First-principles data

intermetallic Pt5Cu3 (#166) | WC | density of states within about 0.4 eV of the Fermi level 0.775 states/eV per atom
delafossite CuO2Sc (#166) | DFT-HSE06 | calculated widest gap near the Fermi level 3.675 eV | calculated gap between filled and empty levels 3.675 eV [measured: optical gap = 3.88 eV (3-layer polytype, powder, UV-vis absorption spectra)]
Sc2In3Ga3N8 (P3m1) | r2SCAN+D3(BJ) | calculated widest gap near the Fermi level 0.940 eV | calculated gap between filled and empty levels 0.940 eV
Sr2Bi2O2S3 (C2/m), (010) surface, 5.9 Å film | DFT-HSE06 | ionization potential 3.9 eV
VSnPtSe6 (Cm), sheet, 2 layers | rVV10 | net moment 0.1 μB per atom
platinum tantalum selenide (PtTa2Se6), tin substituting for tantalum (SnTa) in a sheet, 1 in 6 | DFT-HSE06 (remark: doubtful) | work function 5.7 eV
V4WRu (Cmmm) | MACE-MPA-0 (machine-learned potential) | energy of formation -0.2 eV per atom
PtSe3TeV, iodine substituting for selenium (I_Se) (site 3 of 3) in a sheet, 16.7% I | SCAN+rVV10 | density of states within about 0.4 eV of the Fermi level 0.266 states/eV per atom | spin polarisation near the Fermi level 23.89 % | net spin moment of the cell 2.225 μB | largest spin moment on one atom 1.411 μB
lithium yttrium arsenide (Li3YAs2), thin film exposing the (10-10) face, about 11 Å thick (on the ordered crystal's own axes), with In for the outermost Li | HSEsol | calculated band gap 0.0 eV
TaWMo2 (P4/mmm), (110) surface, 6.7 Å film | DFT (LDA) (remark: doubtful) | density of states within about 0.2 eV of the Fermi level 1.068 states/eV per atom
tantalum vanadium nitride (Ta3VN4) (#187), neutral vanadium-on-tantalum antisite (site 2 of 2), 32-atom cell, from the pure elements | r2SCAN+rVV10 (remark: doubtful: it includes the strain energy of another functional's geometry) | defect formation energy 0.1 eV
CsK2O8P2Yb (#164) | DFT-PBEsol | lattice constant a 5.740 Å | lattice constant c 7.582 Å [measured: a = 5.62, c = 7.998 Å (293 K, diffraction)]
barium strontium sulfide (BaSr2S3) (#15) | r2SCAN+D3(BJ)+SOC | volume 29 Å³ per atom
chalcopyrite CuInS2 (I-42d), Cr substituting for In, 1 in 8 | HSEsol | calculated widest gap near the Fermi level 0.462 eV | calculated gap between filled and empty levels 0.000 eV | net spin moment of the cell 3 μB | largest spin moment on one atom 3.199 μB [measured: undoped CuInS2 (I-42d): band gap = 1.55 eV (bulk)]
Hf5SSe9 (#156), neutral copper at an interstitial site (Cu_i), 60-atom cell | r2SCAN+D3(BJ) (remark: doubtful) | net spin moment of the cell 0.328 μB | largest spin moment on one atom 0.041 μB
titanium niobium germanide (Ti3NbGe8) (#21), hafnium substituting for niobium (HfNb), 1 in 4 | BEEF-vdW | density of states within about 0.4 eV of the Fermi level 0.340 states/eV per atom
titanium cobalt silicide (Ti2Co3Si) (#194), (10-10) surface, 8.3 Å film | optB88-vdW | density of states within about 0.2 eV of the Fermi level 1.146 states/eV per atom
Ta3Nb5P8 (P1), Ge substituting for P (site 1 of 5), 1 in 16 | DFT-HSE06 | calculated gap between filled and empty levels 0.000 eV
lithium tantalum oxide (Li7TaO6) (#146), tin substituting for lithium (SnLi) (site 1 of 3), 1 in 14 | mBJ | net spin moment of the cell 1 μB | largest spin moment on one atom 0.246 μB
rutile-type O2Si, lead substituting for silicon (PbSi), 1 in 16 | vdW-DF2 | calculated widest gap near the Fermi level 2.709 eV | calculated gap between filled and empty levels 2.709 eV [measured: undoped O2Si (P42/mnm): optical gap = 8.75 eV (single crystal, 290 K, optical absorption threshold)]
Ti3Fe2Ga (P4/mmm), (110) surface, 8.2 Å film | DFT-PBEsol | surface energy 2.1 J/m²
I2S2Ti, two-dimensional crystal | HISS | calculated widest gap near the Fermi level 2.153 eV | calculated gap between filled and empty levels 2.153 eV
V4Ni3 (P6/mmm) | DFT (LDA) (remark: doubtful: it includes the strain energy of another functional's geometry) | energy of formation -0.2 eV per atom
nickel tungsten phosphide (NiWP2) (#194), (10-10) surface, 14.4 Å film | PET-OMat-S (machine-learned potential) | surface energy 1.5 J/m²